Calculated properties

formula	symmetry	system	functional	remark	result	experimental value
Si3P4	P6_3/m	at 1.5 GPa	PBE+D3(BJ)	-	volume per atom 21 A^3/atom	-
Re6PbGeC2	P4/mmm	-	MS2	-	DOS within ~0.2 eV of E_F 0.964 states/eV per atom	-
AlPb2BiO6	Fm-3m	-	PBE	without LO-TO splitting	maximum zone-center phonon frequency (no LO-TO splitting) 681 cm-1	-
In2AlP2As	Imm2	-	LDA	-	volume per atom 24 A^3/atom	-
ordered W0.5Mo0.5Te2	-	2D form, +1.6% biaxial strain in its plane	Stillinger-Weber (force field)	without LO-TO splitting	maximum zone-center phonon frequency (no LO-TO splitting) 316 cm-1	-
ordered Hf0.5Ti0.5O2	R-3m	-	r²SCAN	doubtful: it includes the strain energy of another functional's geometry	ΔH_f -3.4 eV/atom	HfTiO4 (orthorhombic alpha-PbO2 type, disordered, Pbcn): formation enthalpy = -2034 kJ/mol (powder, 298 K, oxide-melt solution calorimetry with tabulated oxide enthalpies)
Sc2GaN3	Immm	at 10 GPa	PET-OMat-S+D3(BJ) (machine-learned potential)	-	volume per atom 10 A^3/atom	-
In2Al2BN5	R3m	at 6 GPa	PET-OMat-S (machine-learned potential)	-	volume per atom 11 A^3/atom	-
CoPdSi2	P2_1	+1.6% biaxial strain in the (001) plane	PBE	-	DOS within ~0.2 eV of E_F 0.447 states/eV per atom; elastic strain energy 3.767 meV per atom; direction-averaged in-plane stress σ_ip (positive for tension) 2.937 GPa	-
TaIrO4	P2_1/c	-	PBEsol	-	volume per atom 11 A^3/atom	-
In2SeS	P-6m2	-1.6% biaxial strain in the (0001) plane	PBE+D3	-	electron effective mass 0.12 m_e	-
HfO2	P-3m1	-	PBEsol	doubtful: it includes the strain energy of another functional's geometry	ΔH_f -3.5 eV/atom	HfO2 (phase not stated): formation enthalpy = -1114 kJ/mol (298 K)